First-principles data

r²SCAN+D3(BJ) gives sulfur in #67 a volume of 24.2 A^3/atom. In experiments on S (Fddd), the volume is 25.78 Å³/atom (diffraction). DFT (PBEsol) gives Ge1 Mg1 Se4 Zn1 in #82 (in the ZnCdGeSe₄ lattice) a low-frequency dielectric constant of 9.4. DD-r²SCANH+SOC predicts that BaSnF6 in Fm-3m (remark: doubtful: the k-points may have missed a band edge, or a crossing of bands) has a calculated energy gap of 12.74 eV. DFT (PBEsol) gives Ag2 Hg1 Se1 Si1 Te3 in #8 a unit-cell edge length a of 8.745 angstrom, a unit-cell edge length b of 8.754 angstrom, a c-axis lattice parameter of 7.425 angstrom, a ρ_calc of 6.484 g/cm^3, a ⟨dNN⟩ of 2.524 angstrom and a lattice parameter β (conventional cell) of 125.3 degrees.